Computed values

Crystal; Space group; Case; Theory; Remark; Highest zone-center phonon [cm-1]; measured
LiAg5Pb2; Pm; -; PET-MAD-S 1.6 (machine-learned potential); without LO-TO splitting; 275; -
Hf2AgCd; P4mm; -; PET-OMAD-S (machine-learned potential); without LO-TO splitting; 158; -
WCrS2Se2; P3m1; -3% (0001) biaxial strain; PBE+D3(BJ); without LO-TO splitting; 480; -
lonsdaleite germanium; -; +2.4% (10-10) biaxial strain; GFN1-xTB (tight binding); without LO-TO splitting; 227; unstrained Ge (4-layer polytype, P63/mmc): highest zone-centre phonon = 299 cm⁻¹ (powder, Raman)
In7NP6; Imm2; -; PET-MAD-S 1.6+D3(BJ) (machine-learned potential); without LO-TO splitting; 507; -
MoCu; P4/nmm; lattice parameters set to TiCu values; PET-OMat-S (machine-learned potential); without LO-TO splitting; 256; -
hcp zinc metal; P63/mmc; +2% uniaxial deformation along [0001], cell otherwise fixed; r2SCAN; without LO-TO splitting; 134; unstrained Zn (hcp, P63/mmc): highest zone-centre phonon = 4.57 THz, or 152 cm⁻¹ (80 K, Γ3+ mode)
TaZrTi2Si8; Amm2; -; PET-MAD-S 1.6 (machine-learned potential); without LO-TO splitting; 461; -
TaCoAl; Cmmm; -; MACE-MPA-0 (machine-learned potential); without LO-TO splitting; 335; -
GeSSe; P3m1; -2.4% (0001) biaxial strain, out-of-plane dimension fixed; PBE+D3(BJ); without LO-TO splitting; 368; -
BiSbTe3; -; sheet, -1% biaxial strain in its plane; PBEsol; without LO-TO splitting; 175; -
PtIrAgCu; P3m1; -; MACE-MPA-0 (machine-learned potential); without LO-TO splitting; 194; -